Crystal & Symmetry & Functional & Result & lab value \\
\hline
monoclinic V$_{2}$O$_{3}$F & Pc & r²SCAN+U & mass per unit volume 4.55 g/cc; formation energy ΔE$_{cp}$ relative to the most competing phases 27 meV atom⁻¹ & V2O3F (rutile, P42/mnm): density 4.57 g/cm³ (X-ray density, X-ray cell) \\
Co3Al4 & R-3m & r²SCAN & formation energy per atom -0.4 eV atom⁻¹ & - \\
monoclinic Rb$_{2}$SnBr$_{5}$Cl & Cm & vdW-DF3-opt2 & mass per unit volume 4.13 g/cc; formation energy ΔE$_{cp}$ relative to the most competing phases 33 meV atom⁻¹ & - \\
orthorhombic CaPdPb & Pnma & PBE & mass per unit volume 8.00 g/cc; formation energy ΔE$_{cp}$ relative to the most competing phases -39 meV atom⁻¹; atomization energy per atom 3.47 eV atom⁻¹; N(E$_{F}$) 0.46 per eV per atom & - \\
orthorhombic K$_{2}$PbO$_{3}$ & Cmc2$_{1}$ & r²SCAN & mass per unit volume 4.98 g/cc; formation energy ΔE$_{cp}$ relative to the most competing phases 29 meV atom⁻¹; atomization energy per atom 3.55 eV atom⁻¹ & - \\
orthorhombic PbHfO$_{3}$ & Imma & HSE06 & theoretical VBM–CBM gap 3.2 eV & PbHfO3 (perovskite, Pbam): band gap 3.4 eV (optical measurement) \\
monoclinic NaGdHg$_{2}$O$_{4}$ & C2/c & r²SCAN & volume per atom 17 A^3/atom & - \\
orthorhombic Mn$_{2}$Pd$_{4}$ZnGa & Cmmm & PBE & formation energy per atom -0.4 eV atom⁻¹ & - \\